DFT results

A neutral Zr vacancy (next to 12 Zr) in HfZr3 (P-6m2) (36-atom cell) was studied in PBEsol, where its near-Fermi-level density of states (DOS, window half-width ≈ 0.4 eV) equals 1.048 states/eV per atom.
HfTiSi4 (F222) was studied in MACE-MPA-0 (machine-learned potential), where its volume equals 15.2 Å3/atom.
A silver-on-zinc substitution in trigonal NiZnSn2 (P-3m1, #164) (doped with 11.1% silver and biaxially strained by -2% in the (0001) plane) was studied in rev-vdW-DF2, where its near-Fermi-level density of states (DOS, window half-width ≈ 0.4 eV) equals 0.393 states/eV per atom.
Within PBEsol, FeB-type HfSi(100) surface (Pnma, #62) (10.2 Å slab) is found to have an E_vac − EF of 2.86 eV.
B2 NiMn(110) surface (6.2 Å slab) was studied in vdW-DF-cx, where its surface energy equals 2.51 J/m².
Within WC, a neutral C vacancy (site 2 of 3) in 6H-SiC (P63mc) (48-atom cell, C-rich) (remark: doubtful: it includes the strain energy of another functional's geometry) is found to have a formation enthalpy of 4.01 eV.
Within PET-OMat-S (machine-learned potential), a neutral nitrogen vacancy (site 2 of 3) in rhombohedral Zr6CN3 (R3, #146) (30-atom supercell, referenced to the pure elements) is found to have a formation enthalpy of 3.75 eV.
Within r²SCAN+SOC, As substituting for Ge (next to 1 Si and 3 Sn) in Sn2SiGe3 (P3m1) (1 in 12) is found to have a near-Fermi-level density of states (DOS, window half-width ≈ 0.4 eV) of 0.144 states/eV per atom.
rhombohedral ordered In0.5Al0.5Sb (R3m, #160) was studied in PBE, where its computed min. direct gap equals 0.486 eV.
L12 ScAl3 was studied in PBEsol, where its near-Fermi-level density of states (DOS, window half-width ≈ 0.2 eV) equals 0.329 states/eV per atom and its avg. Fermi velocity vF equals 7.151 10⁵ m/s.
orthorhombic ordered Hf0.5Ti0.5WO4(010) surface (Cmmm, #65) (10.3 Å slab) was studied in PBE (remark: doubtful: it includes the strain energy of another functional's geometry), where its surface energy equals 0.96 J/m².
Within WC, the (10-11) surface of lonsdaleite (C) (d_slab = 6.8 Å, hydrogen termination) is found to have an electron affinity χ of 0.77 eV.
A sheet of CdGeBr2Cl4 was studied in HSEsol, where its electron affinity χ equals 4.83 eV.
A sheet of α-GeSe (Pnma) (3 layers) was studied in rSCAN, where its E_vac − E_VBM equals 4.77 eV. As measured, GeSe (orthorhombic layered, Pnma) has an ionisation energy of 5.48 eV (XPS).
Within PET-OMat-S (machine-learned potential), neutral interstitial silicon in orthorhombic ordered Ge0.375Si0.625 (Amm2, #38) (32-atom supercell at +4.5% equibiaxial strain parallel to (001), Ge-rich growth conditions) is found to have a formation enthalpy of 2.96 eV.
Within r2SCAN, monoclinic ordered Al0.5Ga0.5As(010) surface (Cm, #8) (9.9 Å slab) is found to have an E_vac − E_VBM of 5.54 eV.
C40 NbSi2(0001) surface (P6222, #180) (11.0 Å slab) was studied in RPBE, where its E_vac − EF equals 3.94 eV. When NbSi2 (P6222) is measured, the work function is 4.34 eV.
monoclinic LuTaO4(001) surface (P2/c, #13) (10.5 Å slab) was studied in PBE, where its average distance from each atom to its closest neighbor equals 1.952 Å, its height difference between the highest and lowest nuclei in the film equals 9.646 Å and its shortest interatomic distance equals 1.838 Å.
Within PBEsol, tetragonal ordered Ba0.5Sr0.5Hf0.5Zr0.5O3 (P4/nmm, #129) is found to have a computed Eg of 3.44 eV.
monoclinic MgTiTa2O8 (P2, #3) was studied in PBEsol, where its a-axis lattice constant equals 4.650 Å, its cell parameter along the b axis equals 5.636 Å and its c equals 5.003 Å.
A neutral N vacancy (next to 6 Y) in Y2ScAlN4 (R3m) (32-atom cell) was studied in PBEsol, where its computed largest energy gap near the Fermi level equals 0.238 eV and its computed HOMO-LUMO energy gap ΔEHL equals 0.000 eV.
A neutral nitrogen vacancy (site 2 of 6) in monoclinic ZnAl6SnN8 (Pm, #6) (supercell size: 32 atoms) was studied in TPSS (remark: doubtful), where its M_tot per cell equals 0.407 μB and its largest single-site spin moment (m_max) equals 0.038 μB.
A neutral Nb vacancy in WC-type NbN (P-6m2) (36-atom cell, Nb-rich) was studied in PET-OMat-S (machine-learned potential), where its formation enthalpy equals 2.91 eV.
Within PBE, rhombohedral AgAlTe2 (R-3m, #166) is found to have an a-axis lattice constant of 4.092 Å, a c of 20.73 Å, a density ρ of 6.465 g/cm³, an average distance from each atom to its closest neighbor of 2.889 Å and a shortest interatomic distance of 2.849 Å.